Calculated properties

r²SCAN run on cubic perovskite KZnF3 finished: total (electronic + ionic) dielectric constant = 8; vs observed: static permittivity = 8.6 (single crystal, infrared reflectivity at room temperature)
r2SCAN and r2SCAN+rVV10 run on Ba2SnS4 (barium tin sulfide) (Ama2, orthorhombic) finished: total (electronic + ionic) dielectric constant = 10
r2SCAN+U and HSE06 run on Sr9Ni7O21 (R-3c) finished: total (electronic + ionic) dielectric constant = 16
r²SCAN run on CsSbO2 (C2/c, monoclinic) finished: total (electronic + ionic) dielectric constant = 9
r²SCAN run on KSn(SO4)F (P-1, triclinic) finished: total (electronic + ionic) dielectric constant = 13
r2SCAN+U and HSE06 run on CaZn2MnF8 (calcium zinc manganese fluoride) (I-4, tetragonal) finished: total (electronic + ionic) dielectric constant = 19
r2SCAN and r2SCAN+rVV10 run on WSeS (P-6m2) finished: total (electronic + ionic) dielectric constant = 11
r2SCAN+U and HSE06 run on Bi6FeNb3O18 (bismuth iron niobium oxide) (P1, triclinic) finished: total (electronic + ionic) dielectric constant = 60